Simulation summary

Pb3GeSn2 (Imm2), biaxial ε∥ = +1.5%, (010) plane / DFT (PBEsol) / cell volume per atom 36.5 Å^3/atom
Pb2ZrTiO6 (P4mm) / PW91 / cell volume per atom 14.2 Å^3/atom
PbNi3SnS2 (R-3m), +2.4% biaxial strain in the (0001) plane / DFT (PBE) / cell volume per atom 17.9 Å^3/atom
Nb3ZrO8 (Cmmm), biaxial ε∥ = +2.4%, (010) plane / SevenNet-l3i5 (machine-learned potential) / cell volume per atom 11.2 Å^3/atom
In5ScN6 (P31m) / PET-OMat-S (machine-learned potential) / cell volume per atom 15.8 Å^3/atom
Sn2STe (Cm), -2% strain applied along the [100] axis / DFT (PBE) (remark: doubtful) / cell volume per atom 28.5 Å^3/atom
TaW3 (Pm-3n), +2% biaxial strain in the (110) plane / PET-OMAD-S (machine-learned potential) / cell volume per atom 16.8 Å^3/atom
In2GaAlSb4 (Pmm2) / DFT (LDA) / cell volume per atom 30.8 Å^3/atom
Co2Cu (P4/mmm) / DFT (PBE) / cell volume per atom 13.7 Å^3/atom
SmCo2Ge2 (I4/mmm), -1.6% biaxial strain in the (001) plane / MACE-MPA-0 (machine-learned potential) / cell volume per atom 16.1 Å^3/atom
In2Al2As3P (Pmm2) / PET-OMat-S (machine-learned potential) / cell volume per atom 25.6 Å^3/atom
B3 aluminum antimonide / MACE-MPA-0 (machine-learned potential) / cell volume per atom 29.9 Å^3/atom; vs expt.: volume = 28.86 Å³/atom (diffraction)
CdZnO2 (P-4m2), -1.5% strain applied along the [100] axis / CHGNet 0.3.0 (machine-learned potential) / cell volume per atom 14.5 Å^3/atom
α-aluminum / DFT (PBEsol) / cell volume per atom 16.2 Å^3/atom; vs expt.: volume = 16.41 Å³/atom (diffraction)
PtZnSeTe (P4/mmm), -2.4% strain applied along the [110] axis / PET-MAD-S 1.6 (machine-learned potential) / cell volume per atom 20.2 Å^3/atom
AlRuO3 (Pm-3m) / DFT (PBE) (remark: not the ground state) / cell volume per atom 10.2 Å^3/atom